DFT results

Compound; Symmetry; System; experiment; Theory; Result
NbS; P-6m2; +1% biaxial strain in the (10-10) plane; -; DFT-PBEsol; "density of states within about 0.2 eV of the Fermi level 0.607 states/eV per atom; mean Fermi velocity 5.821 10⁵ m/s; energy relative to the unstrained cell 3.560 meV/atom; mean in-plane stress, positive in tension 3.742 GPa"
Mn2O3; #148; (0001) biaxial strain, ε = -2%; unstrained Mn2O3 (Pbca): ordered moment 4.2 μB (for Mn, 2 K, neutron powder diffraction); DFT-PBEsol; "largest spin moment on one atom 4.599 μB; energy relative to the unstrained cell 6.716 meV/atom; mean in-plane stress, positive in tension -5.647 GPa"